Calculated properties

According to r²SCAN+D3(BJ)-ATM, hafnium-site bismuth in HfZrTi₂O₈ in Cmm2, #35 (on 1 of 4 sublattice sites) (remark: doubtful: it includes the strain energy of another functional's geometry) has a substitution energy of 8.82 eV.
According to DFT-LDA, the (11-20) surface of In₂PAs in R3m, #160 (film 10.6 angstroms in thickness) has a valence band maximum below the vacuum level of 5.09 eV.
At the rVV10 level, a sheet of SnGeF4 in P21 (2 layers) shows a mean nearest-neighbor separation of 2.018 Å, a distance between the outermost atomic planes of 14.74 Å and a mean spacing of neighbouring layers of 7.901 Å.
At the PET-MAD-S 1.6+D3(BJ) (machine-learned potential) level, a 2D slab of 2H-SnS₂ in P-3m1, #164 (number of layers: 1) shows a heat of formation of -0.53 eV/atom.
According to GGA-PBEsol, the (001) surface of ScBN₂ in C2/m, #12 (film 4.9 angstroms in thickness) (remark: doubtful: it includes the strain energy of another functional's geometry) has a surface formation energy of 0.59 J/m².
At the AM05 level, the (110) surface of monoclinic NaOH (film 9.4 angstroms in thickness) shows a valence band maximum below the vacuum level of 4.13 eV.
According to PW91, Mg₃Sn₂SiN₆ in P31m, #157 (remark: doubtful: it includes the strain energy of another functional's geometry) has an energy of mixing ΔE_mix (reference states: MgSnN₂ and MgSiN₂, both in space group P3m1) of -32.35 meV/atom.
According to GGA-PBEsol, the (111) surface of fcc Pd (film 20.1 angstroms in thickness) has an electronic DOS in a window of about ±0.2 eV centered on the Fermi energy of 2.175 states/eV per atom.
At the HSE06@PBE level, the (001) surface of GeSiO4 in P21 (21.1 Å film) shows a computed band gap of 4.57 eV.
At the HSE06@PBE level, the (100) surface of InGaSeTe in C2, #5 (film 12.7 angstroms in thickness) shows a computed minimum vertical band gap of 1.456 eV.
At the PBE+D3(BJ) level, a 2D slab of TiSnS₂Se₂ in P2/m, #10 (2-layer stack) shows a mean nearest-neighbor separation of 2.501 Å, a distance between the outermost atomic planes of 9.093 Å and a mean spacing of neighbouring layers of 5.905 Å.
At the CHGNet 0.3.0 (machine-learned potential) level, hcp Y in P63/mmc shows a mean atomic volume of 32.9 Å³ per atom. Experimentally, it has a volume of 33.18 Å³/atom (diffraction).
At the GGA-PBE level, the (11-20) surface of Zn5Se2Te3 in R3m (6.4 Å film) shows a conduction band minimum below the vacuum level of 3.66 eV.
According to AM05, the (010) surface of PbSi₂Ge₃ in Imm2, #44 (film 6.1 angstroms in thickness) has an electronic DOS in a window of about ±0.2 eV centered on the Fermi energy of 0.666 states/eV per atom.
At the GGA-PBE level, Re substituting for W (next to 4 V and 4 W) in NbVW2 in P2/m (25% Re) shows an electronic DOS in a window of about ±0.4 eV centered on the Fermi energy of 0.642 states/eV per atom.
According to r²SCAN+D3(BJ), Sn₂TeSe₃ in C2/m, #12 (remark: doubtful: it includes the strain energy of another functional's geometry) has a heat of formation of -0.35 eV/atom.
According to mBJ, a neutral Al vacancy (site 1 of 2) in InAl2N3 in Cmc21 (24-atom cell) has a total magnetization of the cell of 3 μB and a largest atomic spin magnetic moment of 0.578 μB.
According to PET-OMat-S (machine-learned potential), the (10-10) surface of CrF₃ in R-3c, #167 (film 4.3 angstroms in thickness) has a surface formation energy of 0.56 J/m².
According to EAM (force field), Fe₃Co₂Al in P4/mmm, #123 has an elastic stiffness c44 of 97.39 GPa, a ν (Hill average) of 0.318, an isotropic aggregate V_P of 5.039 km/s, a polycrystalline shear wave velocity of 2.605 km/s and a Debye temperature (elastic) of 378.3 K.
According to MACE-MPA-0 (machine-learned potential), a neutral hafnium-on-tantalum antisite in HfTaSi₂ in P4/mmm, #123 (relative to the pure elements, supercell of 32 atoms) has an energy of formation of -1.00 eV.
At the r²SCAN level, a 2D slab of MgSiTe₃ in R3m, #160 (2-layer stack) (remark: doubtful) shows a work function of 4.91 eV.
At the GGA-PBE level, the (110) surface of rock-salt InN in Fm-3m, #225 (film 8.2 angstroms in thickness) shows a work function of 4.56 eV.
According to DFT-LDA, Hf7ZrC8 in P4/mmm has an electronic DOS in a window of about ±0.4 eV centered on the Fermi energy of 0.140 states/eV per atom.
At the GGA-PBE level, trigonal LiNbO₃ shows a heat of formation of -2.57 eV/atom. Experiment gives it a formation enthalpy of -1342 kJ/mol (rhombohedral, powder, 298 K, oxide melt solution calorimetry with thermochemical cycle).
At the PW91 level, Nb₄Zn₂AgAl₆Si₃ in Pmm2, #25 (remark: doubtful: it includes the strain energy of another functional's geometry) shows a heat of formation of -0.26 eV/atom.
At the LAK level, molybdenum-site bismuth in WMoSe₄ in P-6m2, #187 ((0001)-oriented, in-plane biaxial strain of +2.4%, 1 of 4 sites doped) (remark: doubtful: it includes the strain energy of another functional's geometry) shows a substitution energy of 6.27 eV.
At the revTPSS level, a film with its surfaces parallel to the (010) planes of GaAl₂N₃ (roughly 14 Å in thickness, corresponding to a {110} face of the cubic parent) shows a valence band maximum below the vacuum level of 5.59 eV.
According to GGA-PBE, LiCd in P4/mmm has an electronic DOS in a window of about ±0.4 eV centered on the Fermi energy of 0.322 states/eV per atom.
According to GGA-PBE, gold-site lithium (6-fold site) in Cs₄Au₇Sn₂ in R-3m, #166 (on 1 of 14 sublattice sites) (remark: doubtful: it includes the strain energy of another functional's geometry) has a substitution energy of -0.28 eV.
At the PET-OMat-S (machine-learned potential) level, the (100) surface of Au3In in Pmmn (4.8 Å film) shows a surface formation energy of 0.53 J/m².
At the MACE-MPA-0 (machine-learned potential) level, a neutral vacant titanium site in TiSSe in P3m1, #156 (relative to the pure elements, supercell of 27 atoms) (remark: doubtful: it includes the strain energy of another functional's geometry) shows an energy of formation of 5.70 eV.
According to BLYP, a neutral vacant zirconium site in cubic Laves phase ZrW₂ (W-rich environment, 24 atoms per supercell) (remark: doubtful: it includes the strain energy of another functional's geometry) has an energy of formation of 4.54 eV.